With LDA, we obtain for IrCo5 (C2/m) (remark: doubtful: it includes the strain energy of another functional's geometry) a formation energy per atom of 0.06 eV atom⁻¹.
With PET-OMat-S (machine-learned potential), we obtain for ordered SnS<sub>0.25</sub>Se<sub>0.5</sub>Te<sub>0.25</sub> (Pmmm) a formation energy per atom of -0.38 eV atom⁻¹.
Calculations on Ta2Nb2WB5 (R-3m) with PET-OMat-S (machine-learned potential) yield a formation energy per atom of -0.55 eV atom⁻¹.
With r2SCAN+rVV10, we obtain for NbWS<sub>4</sub> (P-6m2) a formation energy per atom of -1.08 eV atom⁻¹.
Calculations on scheelite-type KO<sub>4</sub>I with revPBE (remark: doubtful: it includes the strain energy of another functional's geometry) yield a formation energy per atom of -0.45 eV atom⁻¹. When KO4I (I41/a) is measured, the formation enthalpy is -467.23 kJ/mol (298 K).
Calculations on SnPtSe<sub>4</sub> (P3m1) with PBE+rVV10L yield a formation energy per atom of -0.36 eV atom⁻¹.
With PBE, we obtain for SrCaHfRuO<sub>6</sub> (I-4) (remark: doubtful: it includes the strain energy of another functional's geometry) a formation energy per atom of -2.65 eV atom⁻¹.
With LDA, we obtain for Al<sub>2</sub>BiAs (P-4m2) a formation energy per atom of -0.16 eV atom⁻¹.
Calculations on β-Si<sub>3</sub>N<sub>4</sub> with PBE (remark: doubtful: it includes the strain energy of another functional's geometry) yield a formation energy per atom of -1.09 eV atom⁻¹. In the lab, it shows a formation enthalpy of -828 kJ/mol (powder, 298.15 K, fluorine combustion calorimetry).
With PBE+D3(BJ), we obtain for Cd6S3Se2Te (P31m) (remark: doubtful: it includes the strain energy of another functional's geometry) a formation energy per atom of -0.56 eV atom⁻¹.
Calculations on WS3 (P4/ncc) with PBEsol yield a formation energy per atom of -0.35 eV atom⁻¹.
Calculations on InGa2P3 (R3) with PET-MAD-S 1.6 (machine-learned potential) yield a formation energy per atom of -0.44 eV atom⁻¹.